{"compound": "Bi₂SiTe₄", "space_group": "R3̄m", "method": "HSE06+D3", "remark": "without spin-orbit coupling", "calculated band gap [eV]": 0.66}
{"compound": "La6Ni6P17", "space_group": "I-43m", "method": "r²SCAN", "magnetic moment [μB/atom]": 0.00}
{"compound": "HfZr2Pd", "space_group": "P4mm", "method": "r²SCAN", "volume [Å³/atom]": 20.5}
{"compound": "(110) beta-PbO₂ surface", "space_group": "P4₂/mnm", "method": "r²SCAN", "ionization potential [eV]": 7.79}
{"compound": "Co₃Mn₂VGe₃", "space_group": "Amm2", "method": "r²SCAN", "formation energy [eV/atom]": -0.25}
{"compound": "(010) AlYLiB₆ surface", "space_group": "Pmma", "method": "r²SCAN", "surface energy [J/m2]": 1.95}
{"compound": "CuPd₂Li₃H₉", "space_group": "P3̄m1", "system": "spin-orbit: if heavy", "method": "r2SCAN with the coupling to phonons", "Sommerfeld coefficient γ in r2SCAN, with any correction for spin-orbit coupling [mJ/(mol K²)]": 6.15}
{"compound": "InTl", "space_group": "I4₁md", "method": "r²SCAN", "magnetic moment [μB/atom]": 0.00}
{"compound": "MgBi₂B₄O₁₀", "space_group": "P2₁/c", "method": "HSE", "magnetic moment [μB/atom]": 0.00}
{"compound": "Nb₂PbO₆", "space_group": "Pbcn", "expt.": "Nb2PbO6 (phase not stated): density = 6.6 g/cm³ (298 K)", "method": "r²SCAN", "density [g/cm³]": 6.58, "energy above competing phases [meV/atom]": 72, "cohesive energy [eV/atom]": 6.17}
{"compound": "Ni₄NaK₅O₈", "space_group": "Cm", "system": "temperature: 300", "method": "Boltzmann equation in PET-OMat, on a structure that the potential relaxed and DFT didn't", "share of the lattice thermal conductivity that is tunnelling between modes at 300 K by the Boltzmann equation in a learned potential [%]": 37.66, "share of the heat-carrying phonons' scattering that is by four-phonon collisions at 300 K by the Boltzmann equation in a learned potential [%]": 17.8, "free path beyond which half of the heat is carried at 300 K by the Boltzmann equation in a learned potential [nm]": 2.1, "lattice thermal conductivity along a at 300 K by the Boltzmann equation in a learned potential [W/(m K)]": 0.52, "lattice thermal conductivity along b at 300 K by the Boltzmann equation in a learned potential [W/(m K)]": 1.11, "lattice thermal conductivity along c at 300 K by the Boltzmann equation in a learned potential [W/(m K)]": 2.32}
{"compound": "WV₂Ta₃C", "space_group": "Fd3̄m", "method": "GGA-PBEsol", "volume [Å³/atom]": 14.3}
{"compound": "(310) FeNi₂O₄ surface", "space_group": "Fd3̄m", "method": "r²SCAN", "surface energy [J/m2]": 1.45}
{"compound": "Ta6Nb4O7", "space_group": "P4/mmm", "method": "r2SCAN, with independent particles", "film's extinction coefficient k at 193 nm": 1.97, "film's refractive index n at 193 nm": 1.59, "thickness for an optical density of 3 at 193 nm [nm]": 55}
{"compound": "SnScCsS₄", "space_group": "P1̄", "method": "HSEsol", "calculated band gap [eV]": 2.31}
{"compound": "chalcopyrite CdSiAs₂", "space_group": "I4̄2d", "expt.": "band gap = 1.55 eV (chalcopyrite), band gap = 1.6 eV, density = 5.117 g/cm³ (chalcopyrite, X-ray)", "method": "HSEsol", "calculated least direct gap [eV]": 1.54, "calculated band gap with spin-orbit coupling [eV]": 1.49, "density [g/cm³]": 5.17, "energy above competing phases [meV/atom]": -54}
{"compound": "wurtzite ZnTe", "space_group": "P6₃mc", "expt.": "volume = 27.59 Å³/atom (diffraction)", "method": "HSEsol", "volume [Å³/atom]": 28.0}
{"compound": "(001) NiCo surface", "space_group": "I4₁/amd", "method": "r²SCAN", "surface energy [J/m2]": 2.53}
{"compound": "Ge₉Si", "space_group": "I4̄m2", "system": "temperature: 300", "method": "r²SCAN", "lattice thermal conductivity along c at 300 K by the Boltzmann equation in r2SCAN [W/(m K)]": 29.37}
{"compound": "(102) orthorhombic V₂C surface", "method": "r²SCAN", "surface energy [J/m2]": 3.20}
{"compound": "BiNaCl₄", "space_group": "P2₁2₁2", "method": "an optimally tuned hybrid with spin-orbit coupling", "calculated band gap [eV]": 4.30}
{"compound": "(111) CuLiAs surface", "space_group": "F4̄3m", "method": "GGA-PBEsol", "surface energy [J/m2]": 0.85}
{"compound": "AlNi₂Li", "space_group": "Fm3̄m", "method": "r2SCAN+rVV10", "largest atomic moment [μB]": 0.19, "magnetisation [T]": 0.08, "size of the spin polarisation at Fermi level [%]": 40, "lead of parallel spins over the best other order [meV per magnetic atom]": 5}
{"compound": "Ga₂Ni₄MnHf", "space_group": "R3̄m", "method": "Meep, on r2SCAN", "contrast of the mask's dense lines [%]": 94.5, "mask's difference in best focus between two pitches [nm]": 8.0}